| compound | symmetry | case | method | remark | volume [Å³ per atom] | experimental value |
|---|---|---|---|---|---|---|
| Sn₃Ge | P4̄m2 | - | GFN1-xTB (tight binding) | - | 31.1 | - |
| Sr₂SnTiO₆ | P4/mmm | - | PBE | - | 13.0 | - |
| W₃MoO₁₂ | Pmm2 | [010] axis strained uniaxially by -3% | r2SCAN | - | 13.9 | - |
| GaAl₂BP₄ | Cm | - | PBE | - | 18.3 | - |
| TaTi₃Zn₂Si₂ | Fmm2 | - | PET-MAD-S 1.6 (machine-learned potential) | - | 14.9 | - |
| Sn₂GeSi | P4̄m2 | external pressure of 4.5 GPa | PET-MAD-S 1.6 (machine-learned potential) | - | 26.2 | - |
| WCr7 | P2/m | - | PW91 | - | 12.3 | - |
| MnCoS | F4̄3m | external pressure of 6 GPa | PET-OMat-S (machine-learned potential) | - | 12.9 | - |
| Bi2O2ICl | Pmn21 | - | r2SCAN+D3(BJ) | - | 22.8 | - |
| BaSrTi₂O₆ | Pmm2 | - | PBEsol | - | 12.2 | - |
| GaAlSb₂ | P3m1 | - | r2SCAN | - | 29.1 | - |
| ilmenite-type MnGeO₃ | R3̄ | - | SevenNet-l3i5 (machine-learned potential) | - | 10.9 | MnGeO3 (Pbca): volume = 12.20 Å³/atom (diffraction) |
| Ba₂ZrTiO₆ | P4/mmm | biaxial ε_∥ = -0.8%, (110) plane | PBE | - | 14.0 | - |
| alpha-Co | P6₃/mmc | - | PBEsol | - | 10.3 | volume = 11.07 Å³/atom (diffraction) |
| Ca2AgSn | Amm2 | -2.4% uniaxial strain along [001] | PET-OMAD-S (machine-learned potential) | - | 26.9 | - |
| BaSrHfSnO₆ | F4̄3m | - | PET-OMAD-S (machine-learned potential) | - | 13.9 | - |
| LiRuSn4 | I4/mcm | - | SevenNet-l3i5 (machine-learned potential) | - | 21.2 | volume = 20.43 Å³/atom (diffraction) |
| Au₂CuAl | P6̄m2 | external pressure of 4 GPa | EAM (force field) | doubtful: it relaxed to a cell whose proportions differ from the given one's by over 8% | 15.4 | - |
| RbTe₂O₆ | Fd3̄m | - | PBE | - | 16.2 | - |
| Ag₃CuNi₂Sn₂ | P4̄m2 | biaxial ε_∥ = +1.6%, (001) plane | PBEsol | - | 15.4 | - |
| Au₃Ag₃In₂ | Pmm2 | - | PBEsol | - | 18.2 | - |
| ZrReS₂Te₂ | P6̄m2 | external pressure of 2 GPa | r2SCAN+rVV10 | - | 22.0 | - |
| TlH2F | P4/mmm | - | PBEsol | - | 16.3 | - |
| AgNO₃ | R3c | [0001] axis strained uniaxially by -1% | PBEsol | - | 12.6 | unstrained AgNO3 (Pbca): volume = 12.97 Å³/atom (diffraction) |